When PdPbSe (Pca21) is calculated with MACE-MPA-0 (machine-learned potential), the ΔHf is -0.35 eV per atom.
We ran BEEF-vdW on Ti6AgAu (No. 210) (2/2 SL) and found that its volume is 16.9 A^3/atom.
When Cd2ScN (No. 166) is calculated with LDA, the average DOS within approximately ±0.4 eV of the Fermi level is 0.672 states/eV per atom.
When zinc-blende aluminum nitride is calculated with PBEsol, the G_VRH is 119.5 GPa, the aggregate Young's modulus Y (VRH) is 299.5 GPa, the elastic stiffness constant C11 is 287.9 GPa, the elastic stiffness constant C12 is 158.9 GPa, the elastic stiffness constant C44 is 180.5 GPa and the Hill-averaged Poisson ratio is 0.253. As measured, AlN (P63mc) has a shear modulus of 130 GPa. As measured, AlN (hexagonal, P63mc) has a Young's modulus of 350 GPa (ceramic) and a Poisson's ratio of 0.25 (ceramic).
When Co3Pt (No. 59) is calculated with WC, the average DOS within approximately ±0.4 eV of the Fermi level is 0.889 states/eV per atom, the electron spin polarization in an energy window around EF is -48.72 % and the largest atomic spin magnetic moment is 1.732 μB.
We ran TM on MgAlGaSe4 (No. 3) (2/2 SL) and found that its CBM effective mass is 0.21 mₑ.
We ran r²SCAN on HfZrNb4N2 (No. 99) (1/1 SL) and found that its average DOS within approximately ±0.4 eV of the Fermi level is 0.776 states/eV per atom.
When CaPd2SnSi (No. 107) is calculated with optB88-vdW, the calculated electronic band gap is 0.00 eV.
We ran HSE06 on Ga2Se2S (No. 109) and found that its strong-absorption edge at α = 10 × 10⁴ cm⁻¹ is 3.920 eV, its reflectivity R(λ = 589 nm) is 16.52 %, its real part of the complex refractive index at 589 nm is 2.370, its extinction coefficient k at 589 nm is 0.000, its real part of the complex refractive index at 193 nm is 2.685 and its extinction coefficient k at 193 nm is 1.644.
When Co2NiCuAl2In2 (Pmm2) (1 + 1 superlattice) is calculated with SevenNet-0 (machine-learned potential), the ΔHf is -0.18 eV per atom.
We ran HSE06 on B19 TiAu and found that its average DOS within approximately ±0.4 eV of the Fermi level is 0.531 states/eV per atom, its electron spin polarization in an energy window around EF is -4.91 % and its largest atomic spin magnetic moment is 1.133 μB. Measurements on TiAu (Pmma) find an ordered moment of 0.15 μB (orthorhombic Pmma, for Ti, neutron diffraction).
When Hf4C2TeSe (No. 160) (1/1 SL) is calculated with r²SCAN, the ΔHf is -1.13 eV per atom.